Computed values

PBEsol gives Mo1 O6 Ta3 in #146 a ΔH_f of -2.08 eV atom⁻¹.
r2SCAN predicts that As1 Ga1 In1 P1 in #156 ((10-10) in-plane biaxial strain of -0.8%) has a softest optical mode frequency at q = 0 (negative if unstable) of 34.56 cm-1.
PBEsol predicts that B4 Y1 Zr1 in #191 has a product of resistivity and electron mean free path in the ab plane of 11.70 10⁻¹⁶ Ω m², a (ρλ)_c of 15.15 10⁻¹⁶ Ω m², a Hill-averaged Poisson ratio of 0.133, a longitudinal wave velocity of the polycrystalline aggregate of 9.170 km s⁻¹, a polycrystalline transverse sound velocity of 5.966 km s⁻¹ and a Debye characteristic temperature from elastic data of 878.9 K.
r²SCAN+D3(BJ)-ATM gives F3 Li3 Mo1 O3 in #146 (at a pressure of 6 GPa) an atomic volume of 9.3 Å^3/atom.
PET-OMAD-S (machine-learned potential) gives Cd4SnSe3Te2 in R3m a softest optical mode frequency at q = 0 (negative if unstable) of 33.56 cm-1.
PBEsol predicts that Ir2 Ta1 Ti1 in #6 has a resistivity ρ at 300 K of 33.2 micro-ohm cm.
r2SCAN gives HP-Bi2O3 in P31c an a of 7.803 Å, a length of lattice vector c of 6.085 Å, a density of 9.645 g/cm³ and a mean distance to the closest neighbouring atom of 2.122 Å. When Bi2O3 (bismite, P21/c) is measured, the density is 9 g/cm³.
PET-OMAD-S (machine-learned potential) predicts that Nb2 Ru1 in #164 (at a pressure of 6 GPa) has an atomic volume of 15.6 Å^3/atom.
r²SCAN+rVV10 gives ScAgCuSn in F-43m an atomic volume of 17.6 Å^3/atom.
PET-MAD-S 1.6 (machine-learned potential) predicts that Mg4 Pb1 Se2 Te3 in #12 has a ΔH_f of -1.01 eV atom⁻¹.
vdW-DF3-opt2 gives Ba1 Ca1 Li2 Sb2 in #164 (remark: without LO-TO splitting) a highest optical phonon frequency at Γ of 363 cm-1.
HSE06 gives Sc1 Ti3 in #194 a density of states within about 0.2 eV of the Fermi energy of 0.595 states/eV per atom.
PBEsol0 predicts that Al4 As2 P1 Sb1 in #82 has a calculated E_g of 2.28 eV.
PBEsol gives Ca1 Pd2 Zn2 in #139 a bulk modulus of 86 GPa.
r2SCAN predicts that Hg1 S3 Zn2 in #5 has a ΔH_f of -0.61 eV atom⁻¹.
LDA gives Pb3HgTe4 in Pm (remark: doubtful: it includes the strain energy of another functional's geometry) a ΔH_f of -0.13 eV atom⁻¹.
HISS gives InGaAs2 in P4/nmm an atomic volume of 22.0 Å^3/atom.
WC predicts that Al1 Ga1 Ti10 in #12 has a density of states within about 0.4 eV of the Fermi energy of 1.308 states/eV per atom.
HSE06 predicts that Au1 Sc1 Sn1 in #186 has a calculated E_g of 0.00 eV.
Tersoff (force field) gives GaAs (gallium monoarsenide) in #136 ((001) in-plane biaxial strain of +1.2%) (remark: without LO-TO splitting) a highest optical phonon frequency at Γ of 401 cm-1. Experimentally, unstrained GaAs (F-43m) has a highest zone-centre phonon of 269.1 cm⁻¹ (polycrystal, 295 K, micro-Raman).
PBEsol predicts that TiRuNiAl in F-43m (remark: doubtful: the average over energy may be far from the value at the Fermi level itself, and can even change the other way) has a density of states within about 0.2 eV of the Fermi energy of 0.734 states/eV per atom.
PBEsol gives Y3Sc2InN6 in C2/m a softest optical mode frequency at q = 0 (negative if unstable) of -48.68 cm-1.
HSE12s+SOC predicts that Al3 Nb2 Ru1 in #194 has a density of states within about 0.4 eV of the Fermi energy of 0.522 states/eV per atom.
r2SCAN gives Br4 Cl2 Pt1 Tl2 in #139 an atomic volume of 29.3 Å^3/atom.